- MgZn<sub>4</sub>O<sub>5</sub> (Cm, monoclinic), (100) biaxial strain, ε<sub>∥</sub> = +1%, ε<sub>⊥</sub> = 0: HSE06@PBE calculated minimum vertical band gap 2.852 eV; vs measured: Zn0.8Mg0.2O (alloy, Fm-3m): smallest direct gap 4.73 eV (film, abstract says band gap)